First-principles data

| formula | space group | system | theory | remark | result | experiment |
|---|---|---|---|---|---|---|
| Cd2Be4Se5S | #1 | - | DFT-r2SCAN | - | energy of formation -0.86 eV/atom | - |
| TiTa2 intermetallic | #139 | - | DFT-HSE06 | - | density of states within about 0.4 eV of the Fermi level 1.330 states/eV per atom | - |
| Ca5RhPd4 intermetallic | #123 | (101) face, d_slab = 10.3 Å | DFT-r2SCAN | - | work function 2.80 eV | - |
| MoWO6 (molybdenum tungsten oxide) | #2 | - | r2SCAN+rVV10 | - | density 6.360 g/cm³; mean distance to the nearest neighbour 1.775 Å; lattice constant a 5.340 Å; lattice constant b 5.341 Å; lattice constant c 7.210 Å; mean distance from Mo to its 4 nearest neighbours 1.835 Å | - |
| monoclinic zirconium oxide | #14 | Ru dopant on a Zr site, substituted fraction x = 1/8 | DFT-PBEsol | - | theoretical gap between filled and empty levels 0.029 eV | - |
| germanium(II) sulfide | #156 | freestanding sheet, 3-layer stack | rVV10 | - | cleavage energy 0.53 J/m2 | - |
| LuRhSn intermetallic | #157 | - | DFT-HSE06 | - | density of states within about 0.4 eV of the Fermi level 0.431 states/eV per atom | - |
| UPdSn | P63/mmc | - | DFT-PBEsol | - | density of states within about 0.4 eV of the Fermi level 1.478 states/eV per atom; spin polarisation near the Fermi level 48.96 %; largest spin moment on one atom 2.136 μB | UPdSn (antiferromagnetic phase, P63mc): ordered moment = 2 μB (for U) |
| Ba2In5Al3 intermetallic | #115 | neutral missing Al atom (5-fold site), cell size N_atoms = 30 | MVS | - | density of states within about 0.4 eV of the Fermi level 0.308 states/eV per atom | - |
| Zr3Zn3N (zirconium zinc nitride) | #227 | Au dopant on a Zn site (12-fold site), substituted fraction x = 1/12 | vdW-DF | doubtful: it includes the strain energy of another functional's geometry | substitution energy -0.33 eV | - |
| Li2MnSiO4 | Pmn21 | Cu substituting for Mn, 1 in 4 | RS-DDH | - | theoretical gap between filled and empty levels 3.353 eV; net spin moment of the cell 16 μB; largest spin moment on one atom 4.299 μB | - |
| Sc4Pt2AuAg intermetallic | #166 | neutral missing Pt atom, 32-atom simulation cell, with respect to the elemental phases | r2SCAN+SOC | doubtful: it includes the strain energy of another functional's geometry | defect formation energy 3.09 eV | - |
| Ba2GaBi5 intermetallic | #107 | - | DFT (LDA) | - | density of states within about 0.4 eV of the Fermi level 0.508 states/eV per atom | - |
| ZrTiMoPd intermetallic | #216 | (110) face, d_slab = 4.5 Å | DFT-r2SCAN | - | work function 4.00 eV | - |
| Sc3CoIn2 intermetallic | #123 | (110) face, d_slab = 6.7 Å | DFT-r2SCAN | - | net moment 0.06 μB/atom | - |
| Ir8Rh2Co intermetallic | #12 | (100) face, d_slab = 13.2 Å | DFT-HSE06 | - | work function 4.88 eV | - |
| Na3Ba3As2Bi | P-62m | (10-10) surface, 7.1 Å film | HISS+SOC | - | theoretical smallest direct gap 0.436 eV | - |
| Pb4Cd2S3Se3 | #12 | (010) face, d_slab = 18.5 Å | DFT-HSE06 | doubtful: it includes the strain energy of another functional's geometry | surface energy 0.33 J/m2 | - |
| LaAuO3 | P21/m | - | HSEsol | - | theoretical smallest direct gap 3.500 eV | - |
| LaCuS2 (lanthanum copper sulfide) | #62 | (100) face, d_slab = 14.3 Å | vdW-DF-C09 | doubtful: it includes the strain energy of another functional's geometry | surface energy 0.68 J/m2 | - |
| niobium diphosphide | #2 | - | DFT-r2SCAN | - | lattice constant a 3.292 Å; lattice constant b 4.727 Å; lattice constant c 6.843 Å; density 5.342 g/cm³; mean distance to the nearest neighbour 2.457 Å; mean distance from Nb to its 11 nearest neighbours 2.762 Å | NbP2 (C2/m): density = 5.392 g/cm³ (X-ray) |
| RuAl5 intermetallic | #140 | Pd dopant on a Ru site, substituted fraction x = 1/8 | r2SCAN+D3(BJ)-ATM | - | density of states within about 0.4 eV of the Fermi level 0.379 states/eV per atom | - |
| Pd12InSb3 (palladium indium antimonide) | #123 | - | DFT-r2SCAN | - | density of states within about 0.4 eV of the Fermi level 0.438 states/eV per atom | - |
| chalcopyrite magnesium silicon arsenide | #122 | Fe dopant on a Si site, substituted fraction x = 1/8 | r2SCAN+rVV10 | doubtful: it includes the strain energy of another functional's geometry | substitution energy 1.73 eV | - |